Calculated properties

Compound; Symmetry; System; Functional; Remark; Result; expt.
Al4GaAsSb4; Cm; -; r²SCAN; -; "directionally averaged hole effective mass (harmonic mean) 0.187 m₀; Ga₅AsSb₄–Al₅AsSb₄ mixing energy (Cm endmembers as reference) 11.85 meV/atom"; -
Si4GeC3; P-43m; -; r²SCAN; doubtful: it includes the strain energy of another functional's geometry; SiGe–SiC mixing energy (F4̄3m endmembers as reference) 429.7 meV/atom; -
LaB₅C; P4mm; P substitutional on C (PC), site fraction 1/4; SevenNet-l3i5 (machine-learned potential); -; substitutional energy -0.11 eV; -
PbSnBr₆; R3; sheet, 1-layer; HSEsol; doubtful; EA 5.06 eV; -
NbCo2SbS2; Pmn21; neutral Sb vacancy, 24-atom cell, from the pure elements; PET-OMAD-S (machine-learned potential); -; formation energy E_f 2.01 eV; -
CoNiGeSi(010); Pmn2₁; slab thickness = 10.6 Å; LDA; -; computed band-gap energy 0.00 eV; -
Te; Pm-3m; (111) surface, 7.3 Å film; PBEsol; -; vacuum work function 4.61 eV; Te (P3121): work function 4.7 eV (polycrystal, preferred literature value)
In₂NP(112̄0); R3m; slab thickness = 7.6 Å; r²SCAN; doubtful: it includes the strain energy of another functional's geometry; surface formation energy 0.58 J/m2; -
pyrite-type RhSe2; Pa-3; (001) surface, 9.1 Å film; PBE; -; density of states N(E) averaged over approximately EF ± 0.2 eV 0.521 states/eV per atom; -
InBi; F-43m; -; PBE; -; volume per atom 40.3 Å3/atom; InBi (P4/nmm): volume 29.88 Å³/atom (diffraction)
CoPtNi; P2/m; -; PET-OMat-S (machine-learned potential); -; bulk modulus K 197 GPa; -
SeS₅; P1; -; PBE+D3(BJ); -; formation energy per atom -0.06 eV per atom; -
MgZnO₂; Pmc2₁; -; LDA; -; computed band-gap energy 1.96 eV; Mg0.5Zn0.5O (alloy): band gap 4.5 eV (film, metastable solid solution)
MgAu₂PbSn₂; R3m; -; PBE; -; density of states N(E) averaged over approximately EF ± 0.4 eV 0.388 states/eV per atom; -
MoS₂; -; Fe substitutional on Mo (FeMo) in a sheet, site fraction 1/12; PBEsol; -; "lattice parameter a 3.136 Å; height difference Δz between the highest and lowest atoms 3.136 Å; average distance from the impurity site to the 6 nearest atoms 2.274 Å; change in the in-plane area per atom -0.293 %"; -
hexagonal diamond Si; P63/mmc; (11-20) surface, 9.6 Å film, hydrogen-capped; PBEsol; -; VBM depth below vacuum 4.73 eV; -
LiMgN; -; (101) film, roughly 12 Å in thickness, outermost Li sites occupied by K; PBEsol; -; VBM depth below vacuum 1.47 eV; -
GeSe₂O₆(010); P2₁/c; slab thickness = 7.0 Å; PET-OMAD-S (machine-learned potential); -; surface formation energy 0.69 J/m2; -
TaNbMo2As8; Cm; -; PET-OMAD-S (machine-learned potential); -; θD from the mean sound velocity 391.3 K; -
MnSnO3; R32; -; PW91; not the ground state; net magnetic moment μ 0.99 μB per atom; -
AsSbSTe₂; -; neutral S on the As site (SAs) in a sheet, with +1.5% equibiaxial in-plane strain applied to a 35-atom cell; PBE+D3(BJ); doubtful; "total spin moment ms of the cell 0.000 μ_B; largest local magnetic moment (spin contribution) 0.000 μ_B"; -
FeNiB2; -; (010) film, about 7 Å thick (on the ordered crystal's own axes), with Pd for the outermost Fe; PBEsol; -; "mean nearest-neighbour (NN) spacing 1.917 Å; height difference Δz between the highest and lowest atoms 6.092 Å; nearest-neighbor distance between a substituted site and the rest of the film 2.114 Å"; -
CdSiNSb(112̄0); P3m1; slab thickness = 3.9 Å; PBEsol; -; VBM depth below vacuum 4.95 eV; -
Hf4Se5S3; -; sheet; MACE-MPA-0+D3(BJ) (machine-learned potential); doubtful: the cell and its end members may not have kept one structure; E_mix (reference: HfS₂ and HfSe₂ sheets of the same type) 2.996 meV/atom; -
Cd₂ZnS₂Se(100); Imm2; slab thickness = 8.1 Å; HSE06; -; computed band-gap energy 2.83 eV; -
LaH₂F; P6/mmm; -; PBEsol; -; "lattice parameter a 4.143 Å; lattice parameter c 4.614 Å; density 3.872 g/cm^3; mean nearest-neighbour (NN) spacing 2.350 Å; average distance from La to its 8 nearest neighbors 2.371 Å"; -
TiTaSi4; F222; In substituting for Si (10-fold site), 1 in 24; PBEsol; -; substitutional energy 1.83 eV; -
AlBNP; P6̄m2; neutral B vacancy (VB), 48-atom supercell, +1.5% in-plane biaxial strain, (0001)-oriented in the ordered crystal's frame, pure-element reservoirs; PBE+D3(BJ); -; formation energy E_f 3.75 eV; -
Pt₂InAs; Pmn2₁; -; LDA; -; bulk modulus K 161 GPa; -
BaSrHfPbO₆; Pmmm; -; PBEsol; -; average distance from Sr to its 12 nearest neighbors 2.946 Å; -
ScAg₂Al(110); Fm3̄m; slab thickness = 9.2 Å; PBEsol; -; density of states N(E) averaged over approximately EF ± 0.2 eV 0.548 states/eV per atom; -
Sc₄Pd₃PtSb₄; P4̄3m; -; HSE06; -; computed band-gap energy 0.39 eV; -